First-principles data

When HfZrGe2O8 (I-4) ((001) plane strained biaxially by +3%, remaining dimensions unchanged) is calculated with PBE (remark: doubtful), the reciprocal of the direction-averaged inverse hole effective mass is 3.760 mₑ and the E_strained − E_unstrained is 29.87 meV/atom.

When Na2FeO3 (Cmc2_1) (+1% biaxial strain parallel to (001)) is calculated with SevenNet-0 (machine-learned potential), the average volume per atom is 14.7 A^3/atom.

We ran MACE-MPA-0 (machine-learned potential) on Y3GaAlN5 (Cm) and found that its E_form is -1.15 eV atom⁻¹.

When C54 titanium disilicide (under uniaxial strain of -1% in the [010] direction) is calculated with PET-OMat-S (machine-learned potential), the average volume per atom is 14.0 A^3/atom. Experiment gives unstrained TiSi2 (Fddd) a volume of 14.14 Å³/atom (diffraction).

We ran PW91 on AuIn (P3m1) and found that its near-Fermi-level density of states (DOS, window half-width ≈ 0.4 eV) is 0.343 states/eV per atom.

When NbMoS4 (P-6m2) (+1.5% [11-20] uniaxial strain, lateral dimensions fixed) is calculated with PBE+D3(BJ), the near-Fermi-level density of states (DOS, window half-width ≈ 0.2 eV) is 0.439 states/eV per atom, the E_strained − E_unstrained is 2.216 meV/atom and the uniaxial tensile stress (negative in compression) is 2.910 GPa.

When KNa4LiSb2 (R-3m) is calculated with PBEsol, the average volume per atom is 29.5 A^3/atom.

We ran HSE06 on Al4PAs2Sb (Amm2) (on the lattice of Ga4PAs2Sb) and found that its calculated smallest valence-to-conduction band gap at the same k-point is 1.434 eV.

We ran MEAM (force field) on L12 trinickel aluminide (under uniaxial strain of +0.8% in the [001] direction) and found that its average volume per atom is 11.4 A^3/atom.

We ran r2SCAN on Ti3V3Al2C4 (P-3m1) and found that its near-Fermi-level density of states (DOS, window half-width ≈ 0.4 eV) is 0.379 states/eV per atom.

We ran PBE on InGaSeTe (Fmmm) (+2.25% biaxial strain parallel to (001)) and found that its average volume per atom is 30.0 A^3/atom.

We ran Tersoff (force field) on 4H-germanium (P6_3/mmc) (-2.4% biaxial strain parallel to (0001)) and found that its average volume per atom is 21.8 A^3/atom. Experimentally, unstrained Ge (Fd-3m) has a volume of 22.63 Å³/atom (diffraction).

When SnC (P63mc) is calculated with PBEsol, the calculated smallest valence-to-conduction band gap at the same k-point is 0.819 eV.

When an ultrathin sheet of ordered Sn0.5Ge0.5O (uniaxial Δa/a_0 = -1.2%, with a the shortest lattice vector) is calculated with HSEsol, the calculated smallest valence-to-conduction band gap at the same k-point is 4.155 eV.

When TaV2N3 (Cm) is calculated with MACE-MPA-0 (machine-learned potential), the E_form is -0.96 eV atom⁻¹.

We ran PBE on KLaTi2O6 (P4/mmm) and found that its E_form is -3.07 eV atom⁻¹.

We ran HSE06 on AgBiO2 (P4mm) (at 3 GPa) and found that its calculated smallest valence-to-conduction band gap at the same k-point is 1.470 eV.

We ran PBE+D3(BJ) on NaCl-type potassium hydride (remark: without LO-TO splitting) and found that its highest optical phonon frequency at Γ is 494 cm-1.

We ran PET-OMat-S (machine-learned potential) on ScYN2 (P4/mmm) and found that its VRH shear modulus G is 130.3 GPa, its isotropic Young's modulus in the Voigt–Reuss–Hill (VRH) scheme is 311.3 GPa, its C11 is 344.6 GPa, its C12 is 76.66 GPa, its C13 is 86.96 GPa and its C33 is 340.5 GPa.

When ω-Nb (P6/mmm) is calculated with SCAN, the average volume per atom is 18.2 A^3/atom. As measured, Nb (Im-3m) has a volume of 18.07 Å³/atom (diffraction).

We ran GFN1-xTB (tight binding) on ordered Sn0.5Ge0.25Si0.25 (Cm) (under uniaxial strain of +1.6% in the [100] direction) and found that its average volume per atom is 27.9 A^3/atom.

We ran r2SCAN on La2ScTl9 (P-3m1) and found that its near-Fermi-level density of states (DOS, window half-width ≈ 0.4 eV) is 0.475 states/eV per atom.

When In2SbAl2As5 (R3m) is calculated with r2SCAN, the E_form is -0.27 eV atom⁻¹.

When anatase (titania) (-1.5% biaxial strain parallel to (100)) is calculated with Buckingham (force field), the E_strained − E_unstrained is 6.658 meV/atom and the ⟨σ_∥⟩ (tension positive) is -6.524 GPa.

When SrPbTiSnO6 (Pmm2) (-1.5% biaxial strain parallel to (001)) is calculated with LDA, the average volume per atom is 12.3 A^3/atom.

When VMoGeSi3 (Amm2) (under 4.5 GPa pressure) is calculated with optB88-vdW, the near-Fermi-level density of states (DOS, window half-width ≈ 0.2 eV) is 0.361 states/eV per atom.

We ran HSE06 on In2GaAlSbAs3 (Pmm2) (+2% uniaxial strain along [010]) and found that its calculated band gap E_g is 0.90 eV.

We ran PBE+D3 on cuprite dicopper oxide (under uniaxial strain of +3% in the [111] direction) (remark: doubtful) and found that its uniaxial tensile stress (negative in compression) is 0.216 GPa.

When HgZnTe2 (P3m1) is calculated with vdW-DF-cx, the average volume per atom is 32.8 A^3/atom.

We ran PBEsol on ordered K0.5Na0.5I (R-3m) (-1.5% biaxial strain parallel to (0001)) and found that its wavenumber of the lowest-lying optical phonon at the Brillouin zone centre (negative if imaginary) is 52.59 cm-1.

We ran LDA on VBrCl (Cm) (at 0.5 GPa) and found that its net spin moment is 0.00 μ_B/atom.

We ran PBEsol on InAl2AsBi2 (Cm) (constrained to the InAl2AsSb2 lattice) (remark: without LO-TO splitting) and found that its highest optical phonon frequency at Γ is 356 cm-1.